r2SCANh predicts that Ba(N3)2 (space group #11) has a calculated band gap Eg of 5.01 eV.
Experiment gives Rh2S3 (Pbcn) a band gap of 0.8 eV (orthorhombic, thermal gap). r2SCAN predicts that Rh2S3 (space group Pbcn) has a calculated band gap Eg of 0.47 eV.
Measurements on LiZnN (F-43m) find a band gap of 1.91 eV (at an unstated temperature). HSEsol gives Nowotny–Juza LiZnN a calculated band gap Eg of 2.01 eV.
optB88-vdW predicts that Ba4B11O20F (space group #36) has a calculated band gap Eg of 4.99 eV.
MS2 gives MoI2 (space group #64) a calculated band gap Eg of 2.05 eV.
When NaVO3 (C2/c) is measured, the band gap is 3.1 eV (powder, 295 K, diffuse reflectance). LAK gives alpha-NaVO3 a calculated band gap Eg of 3.65 eV.
As measured, ZnAs2 (P21/c) has a band gap of 0.92 eV. r2SCAN0 gives ZnAs2 (space group P21/c) a calculated band gap Eg of 1.68 eV.
LAK gives Tl2Ba2CaCu2O8 (space group I4/mmm) a calculated band gap Eg of 0.00 eV.
Measurements on CaMoO4 (I41/a) find a band gap of 3.79 eV (tetragonal scheelite, powder, UV-vis diffuse reflectance). r2SCANh predicts that scheelite-type CaMoO4 (on the r2SCAN structure) has a calculated band gap Eg of 4.65 eV.
When LiCl (Fm-3m) is measured, the band gap is 9.4 eV (rock salt, mostly low-temperature values). PBE0 gives rock-salt LiCl (space group Fm-3m) (on the r2SCAN structure) a calculated band gap Eg of 8.50 eV.
rev-vdW-DF2 gives MnGeP2 chalcopyrite a calculated band gap Eg of 0.31 eV.
Experiment gives Na2ZnGe2S6 (Cc) a band gap of 3.25 eV. r2SCANh predicts that Na2ZnGe2S6 (space group #9) has a calculated band gap Eg of 3.47 eV.
As measured, KEuPSe4 (P21/m) has a band gap of 1.88 eV. AM05 predicts that KEuPSe4 (space group P21/m) has a calculated band gap Eg of 0.00 eV.
HSE06 predicts that Na2CdGe2Se6 (space group #9) (on the r2SCAN+rVV10 structure) has a calculated band gap Eg of 2.44 eV.
HSE06, corrected for spin-orbit coupling predicts that orthorhombic BaI2 (space group Pnma) has a calculated band gap Eg of 4.07 eV.
In experiments on CaI2 (P-3m1), the band gap is 6.0 eV. HLE17 gives CaI2 (space group #164) (on the r2SCAN+rVV10 structure) a calculated band gap Eg of 4.15 eV.
Measurements on Tb4GaSbS9 (Aea2) find a band gap of 2.44 eV (orthorhombic). AM05 predicts that Tb4GaSbS9 (space group #41) (remark: 4f levels left out) has a calculated band gap Eg of 2.14 eV.
HSE06 predicts that zinc-blende MgS has a calculated band gap Eg of 4.52 eV.
In the lab, Sb2Se3 (Pnma) shows a band gap of 1.2 eV (orthorhombic). HSE06 gives orthorhombic Sb2Se3 (space group Pnma) (on the r2SCAN+rVV10 structure) a calculated band gap Eg of 1.41 eV.
mBJ predicts that Ba2In2Se5 (space group #61) (on the r2SCAN+rVV10 structure) has a calculated band gap Eg of 2.30 eV.
PBEsol gives GaCl3 (space group #12) a calculated band gap Eg of 4.12 eV.
In experiments on RuS2 (Pa-3), the band gap is 1.3 eV (indirect). an optimally tuned hybrid with spin-orbit coupling gives pyrite-type RuS2 (space group Pa-3) (on the r2SCAN structure) a calculated band gap Eg of 1.11 eV.
GLLB-SC gives klockmannite CuSe (space group #194) (on the r2SCAN structure) a calculated band gap Eg of 0.00 eV.
Measurements on LiGaS2 (Pna21) find a band gap of 4.15 eV (orthorhombic Pna21, single crystal, optical absorption). HSEsol predicts that LiGaS2 (space group Pna21) has a calculated band gap Eg of 4.26 eV.